Crystal	Symmetry	System	Functional	Remark	Result	lab value
NbVNi6 intermetallic	C2/m	+2% uniaxial strain along [001]	vdW-DF-C09	-	density of states within about 0.2 eV of the Fermi level 0.539 states/eV per atom; energy relative to the unstrained cell 2.603 meV/atom; uniaxial stress, positive in tension 3.532 GPa	-
WMoS3Se	P3m1	-	r2SCAN+D3(BJ)-ATM	-	lowest optical phonon at the zone centre (negative if imaginary) 24.68 cm⁻¹; mean electronic relative permittivity 11.42; long-wavelength refractive index (mean over directions) 3.380	-
hafnium zirconium titanium oxide HfZr2TiO8	Cmmm	-1% biaxial strain in the (001) plane	GGA-PBE	-	energy relative to the unstrained cell 2.849 meV/atom; mean in-plane stress, positive in tension -3.440 GPa	-
MnZn4 intermetallic	Im-3m	-1% uniaxial strain along [001]	GGA-PBEsol	not the ground state	volume 18.0 Å³/atom	-
BaPd2P2	P4/mmm	-	GGA-PBEsol	-	volume 19.9 Å³/atom	-
barium mercury tin selenide BaHg2SnSe4	I222	-	GGA-PBE	-	formation energy -0.69 eV/atom	-
Bi2TaSbO8	Cmmm	-	SCAN	doubtful: it includes the strain energy of another functional's geometry	energy relative to the Immm order 0.163 meV/atom	-
scandium indium oxide ScInO3	R3c	-	RPBE	-	lowest optical phonon at the zone centre (negative if imaginary) 128.0 cm⁻¹	-
Zr4CN3	Pm-3m	-4.5% biaxial strain in the (001) plane	DFT-LDA	-	density of states within about 0.2 eV of the Fermi level 0.267 states/eV per atom	-
ordered Hg0.5Zn0.5I2	-	sheet	PBE+D3(BJ)	-	electron affinity 4.20 eV	-
CuPt2Al intermetallic	P3m1	at 10 GPa	MACE-MPA-0 (machine-learned potential)	-	volume 13.8 Å³/atom	-
FeCo3	Cmmm	-2.4% biaxial strain in the (001) plane	revTPSS	-	magnetic moment 1.85 μB/atom	-
barium hafnium nitride BaHfN2	R3m	+2.4% biaxial strain in the (0001) plane, other dimensions held	DFT-LDA	-	calculated band gap 1.60 eV	unstrained BaHfN2 (P4/nmm): band gap 2.17 eV (polycrystal, optical absorption edge)
HfNbNO3	P21	-1.5% biaxial strain in the (001) plane, other dimensions held	GGA-PBEsol	-	energy relative to the unstrained cell 9.821 meV/atom; mean in-plane stress, positive in tension -9.402 GPa	-
barium tin titanium oxide Ba2SnTiO6	Amm2	-1% biaxial strain in the (001) plane	GGA-PBEsol	-	volume 13.3 Å³/atom	-
PbSn intermetallic	Pm-3m	-	DFT-LDA	doubtful	energy relative to the F222 structure 1.960 meV/atom	-